When the PtSb₂(112̄0) surface [P3̄m1] (7.9 Å slab) is calculated with GGA-PBEsol, the mean distance to the nearest neighbour is 2.615 Å, the distance between the film's outermost nuclei is 5.873 Å and the shortest distance between two atoms is 2.593 Å. When neutral antisite Sn on the Si sublattice in SnSiO₄ [P4̄2₁m] (calculated in a cell of 24 atoms) is calculated with GGA-PBEsol, the calculated widest gap near the Fermi level is 2.236 eV and the calculated gap between filled and empty levels is 2.236 eV. When SnO₂ [P6₄22] is calculated with HSE06 hybrid DFT, the calculated band gap is 3.71 eV. Experimentally, SnO2 (tetragonal, P42/mnm) has a band gap of 3.54 eV (300 K). We ran SevenNet-0 (machine-learned potential) on Mg4ZnCdO6 [C2/m] and found that its volume is 10.4 Å³ per atom. We ran r2SCAN meta-GGA on neutral antisite Ge on the Si sublattice (site 5 of 10) in GeSi₅ [Cm] (36-atom host supercell, Ge-rich regime) and found that its defect formation energy is 0.16 eV. We ran r2SCAN meta-GGA on Ga replacing Pb in macedonite (PbTiO₃) (x_Ga = 25%) and found that its calculated widest gap near the Fermi level is 0.882 eV and its calculated gap between filled and empty levels is 0.662 eV. When Pt is calculated with GGA-PBE, the volume is 15.7 Å³ per atom. When Pt (Fm-3m) is measured, the volume is 15.09 Å³/atom (diffraction). We ran GGA-PBEsol on Ga replacing Ge in Pt₂GeSi [Pmn2₁] (1-in-8 replacement) and found that its lattice constant a is 3.609 Å, its lattice constant b is 5.709 Å, its lattice constant c is 6.012 Å, its mean distance from the doped site to its 8 nearest neighbours is 2.674 Å and its change in volume per atom is -0.345 %. When HfTi₂ [C2/m] is calculated with BLYP, the density of states within about 0.2 eV of the Fermi level is 1.626 states/eV per atom. We ran GGA-PBEsol on the HfZrCN(100) surface [Pmn2₁] (9.7 Å slab) and found that its calculated band gap is 0.00 eV. We ran PET-OMat-S+D3(BJ) (machine-learned potential) on In₃GaSe₄ [Pm] and found that its volume is 28.0 Å³ per atom. When the PtCuSn₂(010) surface [Pnnm] (14.3 Å slab) is calculated with GGA-PBE, the surface energy is 0.82 J/m². We ran GGA-PBE on the CdTe(110) surface (11.7 Å slab) and found that its electron affinity is 4.02 eV. Measurements on CdTe (cubic, F-43m) find an electron affinity of 4.28 eV. We ran GGA-PBE on MgZn₅O₆ [C2] and found that its calculated band gap is 1.13 eV. We ran r2SCAN meta-GGA on Mg substituting for Al (site 2 of 6) in Al3PAs2 [Cm] (1 in 18) and found that its substitution energy is 1.07 eV. We ran PET-MAD-S 1.6+D3(BJ) (machine-learned potential) on the LiBeAs(100) surface [P4/nmm] (9.4 Å slab) and found that its surface energy is 0.94 J/m². We ran r2SCAN meta-GGA on the Nb₃S₄(0001) surface [P6₃/m] (5.0 Å slab) and found that its density of states within about 0.2 eV of the Fermi level is 0.385 states/eV per atom. When a neutral S vacancy defect (site 8 of 8) in HfSn₃S₈ [Cm] (calculated in a cell of 24 atoms) is calculated with HSE06 hybrid DFT, the calculated gap between filled and empty levels is 0.105 eV, the net spin moment of the cell is 0.001 μB and the largest spin moment on one atom is 0.000 μB. We ran GGA-PBE on the KSbO₃(112̄0) surface [R3̄] (5.5 Å slab) and found that its electron affinity is 3.66 eV. When Ga2Al2SiO8 [C2/m] is calculated with GGA-PBEsol, the transverse speed of sound in a polycrystal is 4.726 km/s and the elastic Debye temperature is 727.9 K. When the GaAl₂As₃(100) surface [I4̄m2] (4.0 Å slab) is calculated with HSE06 hybrid DFT, the ionization potential is 5.96 eV. When the NbMoN₂(112̄0) surface [P6̄m2] (8.8 Å slab) is calculated with GGA-PBEsol, the work function is 4.19 eV. When BiAsF₁₀ [P4/m] is calculated with PBE+D3(BJ), the volume is 15.0 Å³ per atom. When the rhombohedral Bi(0001) surface [R3̄m] (15.5 Å slab) is calculated with GGA-PBEsol, the work function is 4.12 eV. When Bi (R-3m) is measured, the work function is 4.25 eV (photoelectric).